Calculated properties

At the strained cells' levels (r²SCAN, without spin-orbit coupling) level, SnIn2Se4 (P-3m1) (temperature: 600, bands: hse06, carriers: holes, doping: 19) shows a deformation potential E_def of the valence band of 1.1 eV.

According to linear response in r²SCAN, ZrNbN (P4/mmm) (spin-orbit: if heavy) has an electron-phonon interaction constant λ of 0.67.

According to r²SCAN+D4, VGaO4 (C222_1) has a bulk elastic modulus of 7 GPa.

According to HSE06+D3, TlInSe2 (R-3m) has a formation energy per atom of -0.61 eV atom⁻¹.

At the r2SCAN level, Hf6O (R-3) shows a formation energy per atom of -0.87 eV atom⁻¹.

According to r2SCAN, the (0001) surface of Be3LiB4N (P-6m2) has a WF of 1.31 eV.

According to r²SCAN+U, Pd4CuO5 (Cccm) (temperature: 300) has a four-phonon contribution to the total scattering rate of heat-carrying phonons at 300 K (BTE, r2SCAN+U) of 8.5 %, a MFP above which phonons contribute half of κL at 300 K from the Boltzmann transport equation with r²SCAN+U of 166.4 nm and a Δκ_lat/κ_lat on full isotopic enrichment of every element (r2SCAN+U, 300 K) of 9.2 %.

According to r²SCANh, Zn4HgSi5As10 (P1) has an ε∞ of 10.82, a frequency of the softest optical mode at the Brillouin-zone center of 39 cm⁻¹ and a highest zone-centre vibrational frequency including the LO shift of 416 cm⁻¹.

As measured, SnCaO3 (Pnma) has a thermal conductivity of 0.0302 W/(cm K) (ceramic, 317.9 K, sample density 5.08 g/cm3, water absorption 0.57%, longitudinal heat flow). According to r2SCAN, ilmenite-type SnCaO3 (temperature: 300) has a LTC in the direction of easiest heat flow at 300 K from the phonon Boltzmann equation at the r2SCAN level of 13.18 W/(m·K), an average LTC at 300 K excluding isotope scattering, from r2SCAN Boltzmann transport calculations of 11.99 W/(m·K), a four-phonon contribution to the total scattering rate of heat-carrying phonons at 300 K (BTE, r2SCAN) of 3.4 %, a κ-weighted median phonon MFP (r2SCAN, BTE, 300 K) of 69.0 nm, a lattice contribution to the thermal conductivity along a at 300 K (Boltzmann transport, r2SCAN functional) of 13.18 W/(m·K) and a κL along b at 300 K (r2SCAN, phonon BTE) of 13.18 W/(m·K).

According to HSE06, CaGeTe2 (Pmn2_1) has a calculated smallest direct band-gap energy Eg,dir of 1.40 eV and a calculated band gap with SOC of 1.20 eV.

At the r2SCAN level, Hf15SrO31 (P1) shows an atomic volume of 12.0 Å³ per atom.

At the PBEsol level, Al3La4 (P6/mmm) (wavelength: 350, thickness: 10) shows a minimum plasma energy over polarizations of 3.09 eV, a second-largest principal plasma energy ħω_p as a fraction of the largest of 1, a reflectance at 350 nm of 63 %, a plasmonic FOM (−Re ε/Im ε) at 350 nm of 0.93, a color coordinate L* of 88 and a CIELAB red–green component of -1.

At the r2SCAN level, Ag3Zn2Ga (P-3m1) shows a shear modulus μ of 20 GPa and an E-modulus of 57 GPa.

In the lab, CdF2 (Fm-3m) shows a smallest direct gap of 8.7 eV. At the HSE06 level, cubic CdF2 shows a calculated smallest direct band-gap energy Eg,dir of 5.80 eV.

At the r2SCAN level, cubic spinel Zn2GeO4 (Fd-3m) shows a formation energy per atom of -1.71 eV atom⁻¹.

At the HSE06 level, HgAs4 (P2_12_12_1) shows a calculated smallest direct band-gap energy Eg,dir of 1.34 eV.